- GeSi2O6 (space group C2), +2% uniaxial strain along [001]: r2SCAN (remark: without LO-TO splitting) ω_max(Γ) 1125 cm-1
- Al4ZnMgO8 (space group F-43m, No. 216): SevenNet-0 (machine-learned potential) (remark: without LO-TO splitting) ω_max(Γ) 729 cm-1
- Li2BiF5 (space group I4/m): SevenNet-l3i5+D3(BJ) (machine-learned potential) (remark: without LO-TO splitting) ω_max(Γ) 684 cm-1
- hcp yttrium, -0.75% [11-20] uniaxial strain: LDA (remark: without LO-TO splitting) ω_max(Γ) 150 cm-1
- ordered Si0.5Ge0.5 (space group Pmma, No. 51), +1% biaxial strain parallel to (001), zero out-of-plane strain: PBE (remark: without LO-TO splitting) ω_max(Γ) 456 cm-1 [experimental value: Si0.5Ge0.5 (diamond-type random alloy, Fd-3m): highest zone-centre phonon 490 cm⁻¹ (film, 300 K, Raman scattering)]
- MoCrN2 (space group P-3m1, No. 164): SevenNet-l3i5 (machine-learned potential) (remark: without LO-TO splitting) ω_max(Γ) 641 cm-1
- half-Heusler TiCoAs (space group F-43m): PET-OMAD-S (machine-learned potential) (remark: without LO-TO splitting) ω_max(Γ) 280 cm-1
- titanium orthosilicate (space group P-3m1, No. 164): rigid-ion Morse (force field) (remark: without LO-TO splitting) ω_max(Γ) 1113 cm-1
- ZnSe (space group P6422): PBE+D3(BJ) (remark: without LO-TO splitting) ω_max(Γ) 235 cm-1 [experimental value: ZnSe (zincblende, F-43m): highest zone-centre phonon 207 cm⁻¹ (Raman scattering)]
- In2CTe (space group R3m, No. 160), ε_biax = -1% in the (0001) plane: MACE-MPA-0 (machine-learned potential) (remark: without LO-TO splitting) ω_max(Γ) 454 cm-1
- AlIn2As2Sb (space group P3m1, No. 156): LDA (remark: without LO-TO splitting) ω_max(Γ) 312 cm-1
- MoSSe (space group P-6m2, No. 187), ε = +1% along [0001], all other strain components zero: GFN1-xTB (tight binding) (remark: doubtful: it relaxed to a cell whose proportions differ from the given one's by over 8%; without LO-TO splitting) ω_max(Γ) 390 cm-1 [experimental value: MoSSe (Janus 2H-type monolayer, P3m1): highest zone-centre phonon 444 cm⁻¹ (monolayer, 10 K, Raman)]
- CuO (space group P42/mmc), -1.2% uniaxial strain along [001]: PBE (remark: without LO-TO splitting) ω_max(Γ) 537 cm-1 [experimental value: unstrained CuO (monoclinic (tenorite), C2/c): highest zone-centre phonon 625 cm⁻¹ (powder, 300 K, Raman spectroscopy)]
- scandium aluminate (space group C2/m, No. 12), +1.6% biaxial strain parallel to (001), zero out-of-plane strain: PBEsol (remark: without LO-TO splitting) ω_max(Γ) 753 cm-1
- Ca2Rb2AsSb (space group P4mm, No. 99), ε_biax = +1.5% in the (001) plane: PBEsol (remark: without LO-TO splitting) ω_max(Γ) 203 cm-1
- RbAgF3 (space group Pm-3m), +1% uniaxial strain along [111]: r2SCAN (remark: without LO-TO splitting) ω_max(Γ) 439 cm-1 [experimental value: unstrained RbAgF3 (tetragonal distorted perovskite, I4/mcm): highest zone-centre phonon 477 cm⁻¹ (powder, 300 K, Raman)]